Formula, Symmetry, System, observed, Method, Remark, Calculated lowest direct bandgap [eV]
3R-MoSe2, -, +1% (0001) biaxial strain, unstrained MoSe2 (P63/mmc): smallest direct gap = 1.42 eV (bulk), GFN1-xTB (tight binding), doubtful: it relaxed to a cell whose proportions differ from the given one's by over 8%, 1.115
monoclinic BaSrP4O12, No. 10, strained +1.5% in shear between [100] and [010], -, HSE06@PBE, -, 7.115
anatase TiO2, -, -0.8% (100) biaxial strain, "unstrained TiO2 (anatase, I41/amd): smallest direct gap = 3.5 eV", PBE, -, 2.403
monoclinic HfZrCl8, No. 3, P = 2 GPa, -, PBE+D3(BJ), -, 3.370
trigonal Hf2SSe3, No. 164, -, "Hf2SSe3 (alloy, P-3m1): band gap = 1.35 eV (300 K, optical absorption edge)", LDA, -, 1.119
trigonal PbMgSeTe, No. 156, -, -, r²SCAN, -, 1.483
YAlO3, R-3c, -, -, PBE0, -, 7.589
rhombohedral CsKCl2, No. 166, +0.5% (0001) biaxial strain, -, PBE, -, 4.855
K4ZnP2, R-3m, -, -, PBE, -, 1.090
monoclinic TaNb2AsO10, No. 6, P = 16 GPa, -, HSE06@PBE, -, 2.809
monoclinic LiAgGeS3, No. 4, "+2% (001) biaxial strain, out-of-plane dimension fixed", -, GLLB-SC, -, 2.766
GaAsP2Te6, R3, -, -, PBE0@PBE, -, 1.390
orthorhombic CdZnTe2, No. 25, -, -, PBE0@PBE, -, 2.211
zinc-blende GaN, F-43m, +1% biaxial strain in the (001) plane, "unstrained GaN (zincblende, F-43m): band gap = 3.3 eV (0 K, direct)", GW (G₀W₀@LDA), -, 2.901
PbS, -, two-dimensional structure, -, HSE06@PBE, -, 2.103
chalcopyrite ZnSnP2, -, -1.5% [001] uniaxial strain, "ZnSnP2 (chalcopyrite, I-42d): band gap = 1.45 eV (300 K, direct, undoped)", PBEsol, -, 0.786